formula & space group & system & experiment & functional & remark & result \\
\hline
ordered Hf₀.₅Zr₀.₅SSe & #8 & two-dimensional structure, 1 ML & - & HSE06+D3 & - & ⟨d_NN⟩ 2.581 angstrom; thickness t measured between outermost atomic centres 3.267 angstrom; unit-cell parameter a 3.705 angstrom; lattice constant b 12.81 angstrom \\
ordered In₀.₆Al₀.₃Ga₀.₁P & #5 & - & - & DFT-LDA & - & electron band mass 0.09 mₑ \\
Nb2MoReS8 & Imm2 & Bi substituting for S (site 3 of 4), 1 in 16 & - & HSE06+D3(BJ) & doubtful: the average over energy may be far from the value at the Fermi level itself, and can even change the other way & electronic DOS in a window of about ±0.4 eV centered on the Fermi energy 0.222 states/eV per atom \\
ScCuIn & #194 & Nb_{Sc}, 1 of 12 replaced & - & r2SCAN meta-GGA & - & substitution energy E_sub 1.2 eV \\
Na₃LuCl₆ & #146 & Vac_{Cl}⁰ (site 1 of 2), 30 atoms per supercell & - & TASK & - & total magnetization of the cell 1 Bohr magnetons; maximum spin magnetic moment on a single atom 0.203 Bohr magnetons \\
(010) Hg₂ZnTe₃ surface & #9 & 20.3 Å slab & - & N12 & - & valence band maximum below the vacuum level 4.7 eV \\
CoPt3 & Pm-3m & - & volume 14.06 Å³/atom (diffraction) & MEAM (force field) & - & mean atomic volume 14 Å^3/atom \\
Sc₂Ga₃AlN₆ & #12 & - & - & DFT (PBEsol) & - & orientationally averaged effective hole mass (harmonic average) 1.041 mₑ; Hill-averaged shear modulus G_H 132.6 GPa; Young's modulus (Voigt–Reuss–Hill average) 331.8 GPa; Poisson's ratio ν_H in the Hill approximation 0.251; polycrystalline longitudinal sound velocity 8.314 km/s \\
PdNb2S4Se2 & C2/m & sheet, 2 layers & - & r²SCAN+D3(BJ) & - & calculated E_gap 0.0 eV \\
ScAsSe & Pnma & - & - & PET-OMAD-S (machine-learned potential) & - & ΔE_f -1.3 eV/atom \\
ordered AgGaSe₀.₅Te₁.₅ & #5 & - & - & HSE06 hybrid DFT & - & calculated largest energy gap near the Fermi level 1.224 eV; calculated electronic gap between occupied and empty levels 1.224 eV \\
TiHfNbC3 & I4mm & - & - & DFT (PBEsol) & - & ΔE_f -0.8 eV/atom \\
NiO & R-3m & - & ordered moment 2 μB (rhombohedral, for Ni, neutron diffraction) & AK13 & - & maximum spin magnetic moment on a single atom 1.519 Bohr magnetons \\
γ-lithium tetrathiophosphate & - & - & - & DD-r²SCANH & - & calculated largest energy gap near the Fermi level 4.920 eV; calculated electronic gap between occupied and empty levels 4.920 eV \\
YCuSi & P-6m2 & (11-20) surface, 8.1 Å film & - & r2SCAN meta-GGA & - & electron work function 3.9 eV \\
Mg3Pr & Fm-3m & - & - & TASK & doubtful & electronic DOS in a window of about ±0.2 eV centered on the Fermi energy 1.152 states/eV per atom; mean magnitude of the group velocity on the Fermi surface 1.731 10⁵ m/s; spin polarisation near the Fermi level 76.09 % \\